Calculated properties

Task: estimate the r2SCAN+SOC result for TiMo3W2PtCu in Pm.
Answer: N(E) within ~0.2 eV of E<sub>F</sub> 0.949 states/eV per atom

Task: estimate the r2SCAN+SOC result for TiNb<sub>3</sub>Ga<sub>4</sub> in #25.
Answer: N(E) within ~0.2 eV of E<sub>F</sub> 0.383 states/eV per atom

Q: What does r2SCAN give for Hf<sub>3</sub>GeO in #63 (-1.2% uniaxial strain along [100]) (remark: doubtful: the k-mesh, or the interpolation on it, may be too coarse)?
A: The N(E) within ~0.2 eV of E<sub>F</sub> is 0.267 states/eV per atom.

Task: estimate the HSE06 result for NiCu4 in P42/m (at 12 GPa).
Answer: N(E) within ~0.4 eV of E<sub>F</sub> 0.254 states/eV per atom

Task: estimate the r2SCAN result for L12-ordered Au<sub>3</sub>Cu (+1% biaxial strain in the (110) plane) (remark: doubtful).
Answer: N(E) within ~0.2 eV of E<sub>F</sub> 0.315 states/eV per atom and mean Fermi velocity ⟨v<sub>F</sub>⟩ 9.062 10⁵ m/s

Q: What does PET-MAD-S 1.6+D3(BJ) (machine-learned potential) give for C<sub>14</sub>H<sub>14</sub>N<sub>4</sub>O<sub>6</sub> in #2 (+1.5% uniaxial strain along [100])?
A: The cell volume per atom is 8.8 Å3/atom.
When unstrained C14H14N4O6 (P-1) is measured, the volume is 9.58 Å³/atom (150 K, diffraction).

Q: What does PBEsol give for CaCu2Ga in R-3m?
A: The θ<sub>D</sub> from the mean sound velocity is 314.9 K.

Q: What does r2SCAN give for TiTaO<sub>4</sub> in #12?
A: The largest local spin magnetic moment μ<sub>spin</sub> is 0.785 Bohr magnetons.

Q: What does LDA give for BaSb4O6 in P4/mmm?
A: The N(E) within ~0.4 eV of E<sub>F</sub> is 0.135 states/eV per atom.

Q: What does DD-r2SCANH give for BaHfSb2O8 in P-3m1?
A: The calculated VBM–CBM gap is 5.64 eV.

Q: What does r2SCAN give for Ta<sub>5</sub>Cr<sub>4</sub> in #139?
A: The theoretical density is 13.61 g/cm^3, the nearest-neighbor distance averaged over all atoms is 2.624 Å, the cell length a is 9.371 Å, the length of lattice vector c is 3.093 Å and the average nearest-neighbor distance at the 14-coordinate Ta site is 2.896 Å.

Q: What does r2SCAN give for Hg<sub>2</sub>Mg<sub>3</sub>S<sub>4</sub>Se in #160?
A: The cell volume per atom is 24.7 Å3/atom.

Task: estimate the HSE06 result for Ni2CuIn5 in Imm2 (at 4 GPa).
Answer: N(E) within ~0.2 eV of E<sub>F</sub> 0.341 states/eV per atom

Q: What does HISS+SOC give for BaTl<sub>2</sub>Se<sub>2</sub>O<sub>8</sub> in #166 (remark: doubtful)?
A: The electron band mass is 1.20 m0.

Q: What does HSE06 give for MgIrF<sub>6</sub> in #148?
A: The largest local spin magnetic moment μ<sub>spin</sub> is 0.629 Bohr magnetons.

Q: What does BEEF-vdW give for TiRu<sub>2</sub>Ni in #123?
A: The cell volume per atom is 13.5 Å3/atom.

Task: estimate the r2SCAN result for CsKGe<sub>2</sub>H<sub>6</sub> in #6 (on the lattice of RbKGe2H6).
Answer: calculated VBM–CBM gap 2.50 eV

Q: What does LDA give for NbAg<sub>2</sub> in #71 (on the lattice of NbPd2)?
A: The N(E) within ~0.2 eV of E<sub>F</sub> is 0.574 states/eV per atom and the mean Fermi velocity ⟨v<sub>F</sub>⟩ is 4.046 10⁵ m/s.

Q: What does PBEsol give for NpAs<sub>2</sub> in #64?
A: The theoretical density is 10.52 g/cm^3, the nearest-neighbor distance averaged over all atoms is 2.726 Å, the cell length a is 5.596 Å, the b-axis length is 5.541 Å, the length of lattice vector c is 15.76 Å and the d<sub>avg</sub> (As site to first-shell neighbours) is 3.004 Å.

Q: What does r2SCAN+D4 give for C<sub>4</sub>H<sub>4</sub>GaI<sub>3</sub>N<sub>2</sub> in #2 (-1.2% biaxial strain in the (010) plane)?
A: The cell volume per atom is 19.3 Å3/atom.
Experimentally, unstrained C4H4GaI3N2 (P-1) has a volume of 19.56 Å³/atom (123 K, diffraction).

Task: estimate the GAM result for Au2Sn3Pb in P-4m2.
Answer: calculated VBM–CBM gap 0.00 eV

Task: estimate the PET-MAD-S 1.6 (machine-learned potential) result for K2RbAsF6 in Fm-3m.
Answer: heat of formation -2.59 eV/atom

Task: estimate the SevenNet-0 (machine-learned potential) result for Ir<sub>5</sub>Al<sub>7</sub> in #156.
Answer: heat of formation -0.56 eV/atom

Q: What does PBEsol give for PrAlH<sub>6</sub> in #166?
A: The largest local spin magnetic moment μ<sub>spin</sub> is 1.863 Bohr magnetons.

Task: estimate the mBJ result for Ga4Al4P5As3 in Pmm2 (at 8 GPa).
Answer: median energy of optical excitations 5.388 eV

Q: What does r2SCAN give for K<sub>2</sub>Na<sub>2</sub>CuPdS<sub>4</sub> in #8?
A: The cell volume per atom is 22.2 Å3/atom.

Q: What does r2SCANh give for ZrGeO<sub>4</sub> in #166?
A: The calculated minimum direct band gap is 3.152 eV.

Task: estimate the r2SCAN result for tetragonal U<sub>3</sub>Si.
Answer: cell volume per atom 18.9 Å3/atom
Measurements on U3Si (I4/mcm) find a volume of 19.77 Å³/atom (diffraction).

Task: estimate the LDA result for ZrS2 in R-3m.
Answer: C<sub>33</sub> 41.98 GPa, C<sub>44</sub> 2.82 GPa and Poisson's ratio (Voigt–Reuss–Hill average) 0.298

Q: What does r2SCAN give for SrMnSeO6 in P312?
A: The electron band mass is 0.88 m0.

Task: estimate the r2SCAN result for Cu<sub>2</sub>C<sub>3</sub>S<sub>3</sub> in #2 (at 9 GPa).
Answer: N(E) within ~0.4 eV of E<sub>F</sub> 0.265 states/eV per atom

Task: estimate the HSE06 result for TaWCo<sub>6</sub> in #107.
Answer: calculated VBM–CBM gap 0.00 eV